Within r²SCAN, zinc-blende gallium nitride (space group F-43m, #216) (remark: without LO-TO splitting) is found to have a highest phonon wavenumber at q = 0 (without LO–TO splitting) of 551 cm-1. Measurements on GaN (F-43m) find a highest zone-centre phonon of 552 cm⁻¹. Within r²SCAN, orthorhombic TiPTe (space group Immm, #71) is found to have a frequency of the lowest Γ-point optical mode (negative values denote imaginary frequencies) of 123.8 cm-1. Within GGA-PBEsol, orthorhombic calcium peroxide (space group Cmcm, #63) ((001)-plane biaxial strain: -1.5%) is found to have a frequency of the lowest Γ-point optical mode (negative values denote imaginary frequencies) of -37.91 cm-1. Within GGA-PBEsol, La3In2 (space group Immm) is found to have an E<sub>f</sub> of -0.4 eV per atom.